Computed values

We ran SCAN on orthorhombic Ba4B11O20F (Cmc21) and found that its enthalpy of formation is -2.9 eV atom⁻¹.
Measurements on Cr2O3 (R-3c) find a = 4.954 Å (hexagonal). When rhombohedral chromia (Cr2O3) (R-3c) is calculated with PBEsol, the unit-cell edge length a is 4.843 Å and the lattice parameter c is 13.742 Å.
Experiment gives CaMg2 (P63/mmc) a volume of 28.74 Å³/atom (293 K, diffraction). We ran HSE06+D3 on hexagonal CaMg2 (P63/mmc) and found that its volume per atom is 27 Å^3/atom.
When UO2 (Fm-3m) is measured, the ordered moment is 1.74 μB (fluorite, for U). When cubic uranium dioxide (UO2) (Fm-3m) is calculated with PBE, the U spin moment is 1.69 μB.
Experimentally, RuO2 (P42/mnm) has a volume of 10.45 Å³/atom (diffraction). We ran r²SCAN on rutile ruthenium dioxide and found that its volume per atom is 10 Å^3/atom.
Experimentally, PbSe (Fm-3m) has a zone-centre TO phonon of 44 cm⁻¹ (NaCl type, 77 K). When rock-salt PbSe (Fm-3m) is calculated with revPBE+D3, the Γ-point TO mode frequency is 60.5 cm^-1.
Experimentally, Ag3CuS2 (I41/amd) has a band gap of 1.05 eV (room-temperature tetragonal, powder, 300 K, diffuse reflectance). We ran BEEF-vdW on tetragonal Ag3CuS2 (I41/amd) and found that its calculated energy band gap is 0.3 eV.
Experiment gives Mn3O4 (I41/amd) an ordered moment of 3.64 μB (hausmannite, for Mn, 4.7 K, octahedral B site). We ran HSEsol on Mn3O4 (I41/amd) and found that its Mn spin moment is 4.00 μB.
As measured, SrTiO3 (Pm-3m) has a bulk modulus of 174 GPa. When cubic strontium titanate (Pm-3m) is calculated with PBE+D3, the incompressibility is 178 GPa.
When EuSe (Fm-3m) is measured, the zone-centre TO phonon is 134 cm⁻¹ (cubic, 2 K, IR measurement). When rock-salt europium selenide is calculated with rVV10, the Γ-point TO mode frequency is 140 cm^-1.
We ran MS2 on orthorhombic Na3VB6O13 (P212121) and found that its calculated energy band gap is 3.8 eV.
When Pt (Fm-3m) is calculated with PBEsol, the Pt spin moment is 0.00 μB.